First-principles data

FePt [Pmma]; r2SCAN+rVV10; net magnetic moment: 0.00 μB/atom; vs experimental value: FePt (L1_0, P4/mmm): saturation moment per atom = 1.7 μB (approximate value, magnetometry)
Li2BaSiTe3Se [Cm]; DFT (PBEsol); formation energy: -0.96 eV/atom
Zn2HgBeMg2Te6 [C2]; SCAN+rVV10; formation energy: -0.54 eV/atom
CuAu-ordered CuInS2 [P-4m2]; DFT (r2SCAN); mean electron effective mass: 0.08 m_e; vs experimental value: CuInS2 (I-42d): electron mass = 0.16 m_e
CuMg2Ba [R3m]; DFT (PBEsol); formation energy: 0.02 eV/atom
WNb3S8 [C2/m]; DFT-LDA (remark: doubtful: it includes the strain energy of another functional's geometry); energy of mixing from NbS2 and WS2 in the P-3m1 structure: -3.016 meV/atom
PdLa2Si [Amm2], fixed La2CuSi cell; PBEsol+DMFT; largest lasting moment of a d shell in the paramagnet: 0.021 μB; largest instantaneous moment of a d shell: 0.766 μB; mass enhancement of the quasiparticles: 1.003
SrS3 [Aea2], on the lattice of BaS3; DFT (r2SCAN); lowest optical phonon at the zone centre (negative if imaginary): 20.55 cm⁻¹
SnGe [F-43m], at 1.5 GPa; WC; volume: 27.8 Å³/atom
rutile-type ruthenium dioxide, -1.5% equibiaxial strain in (001); r2SCAN+SOC; volume: 10.2 Å³/atom; vs experimental value: unstrained RuO2 (P42/mnm): volume = 10.45 Å³/atom (diffraction)
Al4NPAs2 [Amm2]; PET-MAD-S 1.6 (machine-learned potential); volume: 18.6 Å³/atom
MgZn3TeSe3 [Pm]; DFT (PBEsol); mean electron effective mass: 0.11 m_e
Al4In3As7 [R3m]; DFT (PBEsol); transverse speed of sound in a polycrystal: 2.672 km/s; elastic Debye temperature: 303.0 K
Ca2MgTe3 [P-3m1]; hybrid DFT (HSE06); calculated band gap: 2.45 eV
Au2TiHf [P4mm]; mBEEF; volume: 17.6 Å³/atom
Ni3Sb [I4/mmm]; DFT (r2SCAN); resistivity from phonons at 300 K (in the basal plane): 15.13 μΩ cm; resistivity from phonons at 300 K (along c): 11.11 μΩ cm; electron-phonon coupling constant λ: 0.294; electrons' mean free path at 300 K: 6.191 nm
InScY2N4 [P4/mmm]; MACE-MPA-0 (machine-learned potential); bulk modulus: 159 GPa
CaNaP [P-62m]; PET-MAD-S 1.6+D3(BJ) (machine-learned potential); shear modulus (Hill average): 37.48 GPa; Young's modulus (Hill average): 89.51 GPa; elastic constant C11: 91.09 GPa; elastic constant C12: 24.29 GPa; elastic constant C13: 24.82 GPa; elastic constant C33: 110.7 GPa
TiSe (titanium monoselenide) [P-6m2]; DFT-LDA; density of states within about 0.2 eV of the Fermi level: 0.240 states/eV per atom; mean Fermi velocity: 2.068 10⁵ m/s
SrCaSTe [R3m]; rVV10; formation energy: -1.98 eV/atom
Ru3Co [C2/m]; DFT (r2SCAN); volume: 12.8 Å³/atom
GaAl3C2O2 [Fmm2], [010] axis strained by +1.6%, remaining dimensions unchanged; DFT-LDA; calculated smallest direct gap: 1.267 eV
Ti2WNi [Fm-3m], +1% uniaxial strain along [001]; DFT-LDA; volume: 13.9 Å³/atom
CaFe3ZnAl [P2/m]; PET-OMat-S (machine-learned potential); shear modulus (Hill average): 51.80 GPa; Young's modulus (Hill average): 127.6 GPa; Poisson's ratio (Hill average): 0.232; longitudinal speed of sound in a polycrystal: 5.327 km/s; transverse speed of sound in a polycrystal: 3.147 km/s; elastic Debye temperature: 413.0 K